Calculated properties

When AgCu2AsTe4 [No. 121] is calculated with Boltzmann equation in r2SCAN, the share of the lattice thermal conductivity that is tunnelling between modes at 300 K by the Boltzmann equation in r2SCAN is 4.00 % and the mean width of the phonons, as a share of their frequency, in r2SCAN at 300 K is 2.4 %.
We ran Boltzmann equation in r2SCAN on K2HgSnSe4 [No. 121] and found that its share of the lattice thermal conductivity that is tunnelling between modes at 300 K by the Boltzmann equation in r2SCAN is 16.94 %, its ratio of the lattice thermal conductivity in r2SCAN at 300 K in the best direction to that in the worst is 2.64, its lattice thermal conductivity in r2SCAN at 300 K in the worst direction is 0.44 W/(m K), its mean width of the phonons, as a share of their frequency, in r2SCAN at 300 K is 6.7 % and its mean lattice thermal conductivity at 300 K by the Boltzmann equation in r2SCAN is 0.68 W/(m K).
When BaBi2O4 [C2/m] is calculated with Boltzmann equation in r2SCAN+rVV10 (remark: relaxed again to a c axis 11% shorter than its try's), the share of the lattice thermal conductivity that is tunnelling between modes at 300 K by the Boltzmann equation in r2SCAN is 13.00 %, the ratio of the best direction's lattice thermal conductivity to the worst's at 300 K by the Boltzmann equation in r2SCAN is 5.54, the lattice thermal conductivity in its worst direction at 300 K by the Boltzmann equation in r2SCAN is 0.91 W/(m K), the mean width of the phonons, as a share of their frequency, at 300 K by the Boltzmann equation in r2SCAN is 3.60 % and the mean lattice thermal conductivity at 300 K by the Boltzmann equation in r2SCAN is 2.43 W/(m K).
When CuMg2InS4 [No. 121] is calculated with Boltzmann equation in r2SCAN+rVV10, the share of the lattice thermal conductivity that is tunnelling between modes at 300 K by the Boltzmann equation in r2SCAN is 1.90 %, the ratio of the best direction's lattice thermal conductivity to the worst's at 300 K by the Boltzmann equation in r2SCAN is 1.33, the lattice thermal conductivity in its worst direction at 300 K by the Boltzmann equation in r2SCAN is 7.04 W/(m K), the mean width of the phonons, as a share of their frequency, in r2SCAN with dispersion forces at 300 K is 2.2 % and the mean lattice thermal conductivity at 300 K by the Boltzmann equation in r2SCAN is 8.58 W/(m K).
We ran Boltzmann equation in r2SCAN+rVV10 on Cd2ZnSe3 [No. 44] and found that its share of the lattice thermal conductivity that is tunnelling between modes at 300 K by the Boltzmann equation in r2SCAN is 1.90 %, its ratio of the best direction's lattice thermal conductivity to the worst's at 300 K by the Boltzmann equation in r2SCAN is 1.15, its lattice thermal conductivity in its worst direction at 300 K by the Boltzmann equation in r2SCAN is 4.81 W/(m K), its mean width of the phonons, as a share of their frequency, at 300 K by the Boltzmann equation in r2SCAN is 2.33 % and its mean lattice thermal conductivity at 300 K by the Boltzmann equation in r2SCAN is 5.14 W/(m K). In the lab, Cd2ZnSe3 (alloy, P63mc) shows a thermal conductivity of 2.449 W/(m K) (295 K, photopyroelectric diffusivity and effusivity).
We ran Boltzmann equation in r2SCAN on HgBeS2 [I-42d] and found that its share of the lattice thermal conductivity that is tunnelling between modes at 300 K by the Boltzmann equation in r2SCAN is 10.00 %, its ratio of the best direction's lattice thermal conductivity to the worst's at 300 K by the Boltzmann equation in r2SCAN is 1.19, its lattice thermal conductivity in its worst direction at 300 K by the Boltzmann equation in r2SCAN is 1.80 W/(m K), its mean width of the phonons, as a share of their frequency, at 300 K by the Boltzmann equation in r2SCAN is 3.00 % and its mean lattice thermal conductivity in r2SCAN at 300 K is 2.04 W/(m K).
When m-HfO2 is calculated with Boltzmann equation in r2SCAN, the share of the lattice thermal conductivity that is tunnelling between modes at 300 K by the Boltzmann equation in r2SCAN is 2.87 %, the ratio of the best direction's lattice thermal conductivity to the worst's at 300 K by the Boltzmann equation in r2SCAN is 1.34, the lattice thermal conductivity in its worst direction at 300 K by the Boltzmann equation in r2SCAN is 10.30 W/(m K), the mean width of the phonons, as a share of their frequency, at 300 K by the Boltzmann equation in r2SCAN is 1.39 % and the mean lattice thermal conductivity in r2SCAN at 300 K is 12.3 W/(m K). Experiment gives HfO2 (P21/c) a thermal conductivity of 1.14 W/(m K) (monoclinic).
When CuSbS3 [No. 148] is calculated with Boltzmann equation in r2SCAN+rVV10, the share of the lattice thermal conductivity that is tunnelling between modes at 300 K by the Boltzmann equation in r2SCAN is 0.89 %, the ratio of the best direction's lattice thermal conductivity to the worst's at 300 K by the Boltzmann equation in r2SCAN is 7.99, the lattice thermal conductivity in r2SCAN with dispersion forces at 300 K in the worst direction is 2.20 W/(m K), the mean width of the phonons, as a share of their frequency, in r2SCAN with dispersion forces at 300 K is 2.0 % and the mean lattice thermal conductivity at 300 K by the Boltzmann equation in r2SCAN is 12.47 W/(m K).
When Mg2GeSiP4 [No. 82] is calculated with Boltzmann equation in r2SCAN, the share of the lattice thermal conductivity that is tunnelling between modes at 300 K by the Boltzmann equation in r2SCAN is 0.51 %, the ratio of the best direction's lattice thermal conductivity to the worst's at 300 K by the Boltzmann equation in r2SCAN is 1.02, the lattice thermal conductivity in its worst direction at 300 K by the Boltzmann equation in r2SCAN is 21.47 W/(m K), the mean width of the phonons, as a share of their frequency, at 300 K by the Boltzmann equation in r2SCAN is 0.59 % and the mean lattice thermal conductivity in r2SCAN at 300 K is 21.6 W/(m K).
When chalcopyrite ZnSiAs2 is calculated with Boltzmann equation in r2SCAN+rVV10, the share of the lattice thermal conductivity that is tunnelling between modes at 300 K by the Boltzmann equation in r2SCAN is 0.71 %, the ratio of the best direction's lattice thermal conductivity to the worst's at 300 K by the Boltzmann equation in r2SCAN is 1.12, the lattice thermal conductivity in its worst direction at 300 K by the Boltzmann equation in r2SCAN is 21.09 W/(m K), the mean width of the phonons, as a share of their frequency, in r2SCAN with dispersion forces at 300 K is 0.4 % and the mean lattice thermal conductivity at 300 K by the Boltzmann equation in r2SCAN is 22.75 W/(m K). When it is measured, the thermal conductivity is 0.14 W/(cm K) (300 K).
When CuIn3P2S2 [No. 115] is calculated with Boltzmann equation in r2SCAN, the share of the lattice thermal conductivity that is tunnelling between modes at 300 K by the Boltzmann equation in r2SCAN is 1.21 %, the ratio of the best direction's lattice thermal conductivity to the worst's at 300 K by the Boltzmann equation in r2SCAN is 1.28, the lattice thermal conductivity in its worst direction at 300 K by the Boltzmann equation in r2SCAN is 6.40 W/(m K), the mean width of the phonons, as a share of their frequency, at 300 K by the Boltzmann equation in r2SCAN is 1.68 % and the mean lattice thermal conductivity at 300 K by the Boltzmann equation in r2SCAN is 7.60 W/(m K).
When PtSnTe [P213] is calculated with Boltzmann equation in r2SCAN, the share of the lattice thermal conductivity that is tunnelling between modes at 300 K by the Boltzmann equation in r2SCAN is 0.78 %, the ratio of the best direction's lattice thermal conductivity to the worst's at 300 K by the Boltzmann equation in r2SCAN is 1.00, the lattice thermal conductivity in its worst direction at 300 K by the Boltzmann equation in r2SCAN is 9.81 W/(m K), the mean width of the phonons, as a share of their frequency, at 300 K by the Boltzmann equation in r2SCAN is 0.35 % and the mean lattice thermal conductivity at 300 K by the Boltzmann equation in r2SCAN is 9.81 W/(m K).